First-principles data

When Na4In3I13 in R3m is calculated with DFT (PBE), the volume per atom is 82.0 Å^3/atom.
We ran DFT (r2SCAN) on Pb₂Na₂CsCl₇ in No. 123 and found that its volume per atom is 30.8 Å^3/atom.
When TiSrTeO₆ in No. 149 is calculated with DFT (r2SCAN), the volume per atom is 13.9 Å^3/atom.
We ran r2SCAN+rVV10 on NiMnSi in No. 129 and found that its volume per atom is 12.0 Å^3/atom.
When Mo₂MnO₇ in No. 148 is calculated with r2SCAN+U, the volume per atom is 19.6 Å^3/atom.
We ran DFT (r2SCAN) on Rb3MnH5 in I4/mcm and found that its volume per atom is 20.9 Å^3/atom.
When Pb₂K₁₇ in No. 123 is calculated with DFT (r2SCAN), the volume per atom is 70.2 Å^3/atom.
When Lu4O5S in P-3m1 is calculated with DFT (r2SCAN), the volume per atom is 14.0 Å^3/atom.
When PON in Pmn21 is calculated with DFT (r2SCAN), the volume per atom is 9.6 Å^3/atom.
When PdBa₈Te₅O₂₄ in No. 160 is calculated with DFT (r2SCAN), the volume per atom is 15.9 Å^3/atom.
When MoVCoO₆ in No. 102 is calculated with r2SCAN+rVV10, the volume per atom is 10.3 Å^3/atom.
When Pb₆Pd₆Li₅ in No. 148 is calculated with DFT (r2SCAN), the volume per atom is 19.2 Å^3/atom.
When CrAuBe₂O₄ in No. 166 is calculated with r2SCAN+U, the volume per atom is 9.3 Å^3/atom.
When PdCo in No. 62 is calculated with DFT (PBE), the volume per atom is 13.3 Å^3/atom.
When AuRbO₂ in No. 63 is calculated with DFT (r2SCAN), the volume per atom is 22.2 Å^3/atom. When AuRbO2 (Cmcm) is measured, the volume is 20.89 Å³/atom (diffraction).
We ran r2SCAN+rVV10 on Ba3In2P4 in C2/c and found that its volume per atom is 29.9 Å^3/atom.